{"formula": "Ag5Nb8O24", "sg": "P2/m, no. 10", "xc": "DFT-r2SCAN", "enthalpy of formation [eV/atom]": -2.14}
{"formula": "Ge5Se4S", "sg": "C2/m, no. 12", "xc": "DFT-r2SCAN", "enthalpy of formation [eV/atom]": -0.13}
{"formula": "IrZn", "sg": "P-6m2, no. 187", "case": "NSP calculation", "xc": "DFT-r2SCAN", "enthalpy of formation [eV/atom]": -0.22}
{"formula": "Al23SnB8N32", "sg": "P1, no. 1", "xc": "DFT-r2SCAN", "enthalpy of formation [eV/atom]": -1.26}
{"formula": "Sc3Hf2Ge3", "sg": "P63/mcm, no. 193", "xc": "DFT-r2SCAN", "enthalpy of formation [eV/atom]": -0.81}
{"formula": "KZr2O2N", "sg": "P63mc, no. 186", "xc": "DFT-PBEsol", "enthalpy of formation [eV/atom]": -2.38}
{"formula": "W2Ru5GeB2", "sg": "P4/mbm, no. 127", "xc": "DFT-r2SCAN", "enthalpy of formation [eV/atom]": -0.28}
{"formula": "Ru7Nb9O32", "sg": "Fmm2, no. 42", "xc": "DFT-r2SCAN", "enthalpy of formation [eV/atom]": -2.22}
{"formula": "Sc2MoSi2", "sg": "P4/mbm, no. 127", "xc": "DFT-PBEsol", "enthalpy of formation [eV/atom]": -0.72}
{"formula": "Mn2Ir3Au2", "sg": "I4/mmm, no. 139", "xc": "DFT-r2SCAN", "enthalpy of formation [eV/atom]": -0.23}
{"formula": "YAg3Sc2S6", "sg": "P31m, no. 157", "xc": "DFT-r2SCAN", "enthalpy of formation [eV/atom]": -1.47}
{"formula": "BaNd4Os5Si15", "sg": "I4", "xc": "DFT-r2SCAN", "enthalpy of formation [eV/atom]": -0.57}
{"formula": "magnesium metavanadate", "sg": "P-3, no. 147", "xc": "r2SCANh", "enthalpy of formation [eV/atom]": -2.65, "experiment": "MgV2O6 (C2/m): formation enthalpy = -2208.3 kJ/mol (298 K)"}
{"formula": "Rb2AgVSe4", "sg": "Fddd, no. 70", "xc": "r2SCAN+rVV10", "enthalpy of formation [eV/atom]": -1.01}
{"formula": "Zr9C4O2", "sg": "P-3c1, no. 165", "xc": "DFT-r2SCAN", "enthalpy of formation [eV/atom]": -1.28}
{"formula": "titanium disilicide", "sg": "I41/amd, no. 141", "xc": "DFT-r2SCAN", "enthalpy of formation [eV/atom]": -0.55, "experiment": "TiSi2 (Fddd): formation enthalpy = -170 kJ/mol, or -0.59 eV per atom (give or take 0.029, by high-temperature calorimetry)"}
{"formula": "Re23OsAl24Si24", "sg": "Amm2, no. 38", "xc": "DFT-r2SCAN", "enthalpy of formation [eV/atom]": -0.50}
{"formula": "ScZr5C6", "sg": "C2/m, no. 12", "xc": "DFT-r2SCAN", "enthalpy of formation [eV/atom]": -0.91}
{"formula": "Pd2CuAg", "sg": "P4/mmm", "xc": "DFT-r2SCAN", "enthalpy of formation [eV/atom]": -0.04}
{"formula": "Hf5CN4", "sg": "R-3m, no. 166", "xc": "DFT-r2SCAN", "enthalpy of formation [eV/atom]": -1.75}
{"formula": "rock-salt HoSe", "sg": "Fm-3m", "xc": "DFT-r2SCAN", "enthalpy of formation [eV/atom]": -1.99}
{"formula": "Li2Ca9BiNi4Si8O32", "sg": "P1, no. 1", "xc": "DFT-r2SCAN", "enthalpy of formation [eV/atom]": -2.78}
{"formula": "Sr4Sn12GeO15", "sg": "P3, no. 143", "xc": "DFT-HSE06", "enthalpy of formation [eV/atom]": -1.46}
{"formula": "Sc3NbO", "sg": "Pm-3m, no. 221", "xc": "DFT-r2SCAN", "enthalpy of formation [eV/atom]": -1.16}
{"formula": "TlCuZn6Be6S14", "sg": "R3, no. 146", "xc": "r2SCANh", "enthalpy of formation [eV/atom]": -0.96}
{"formula": "K2SnCl4·H2O", "sg": "Pnma", "xc": "r2SCAN+rVV10", "enthalpy of formation [eV/atom]": -1.63}
{"formula": "Zr3Sn7O20", "sg": "P2/m, no. 10", "xc": "DFT-HSE06", "enthalpy of formation [eV/atom]": -2.24}
{"formula": "Cr2V4N7", "sg": "P-6m2", "xc": "DFT-r2SCAN", "enthalpy of formation [eV/atom]": -0.98}
{"formula": "indium oxychloride", "sg": "Pmmn, no. 59", "xc": "r2SCAN+rVV10", "enthalpy of formation [eV/atom]": -1.72}
{"formula": "Li2BaSr2Sc2O5Te2", "sg": "I4/mmm, no. 139", "xc": "DFT-r2SCAN", "enthalpy of formation [eV/atom]": -2.81}
{"formula": "zinc tin phosphide", "sg": "P-4m2, no. 115", "xc": "r2SCAN+rVV10", "enthalpy of formation [eV/atom]": -0.26, "experiment": "ZnSnP2 (I-42d): formation enthalpy = -86.6 kJ/mol, or -0.224 eV/atom"}
{"formula": "Y3BiO3", "sg": "C2/m, no. 12", "xc": "DFT-PBEsol", "enthalpy of formation [eV/atom]": -2.87}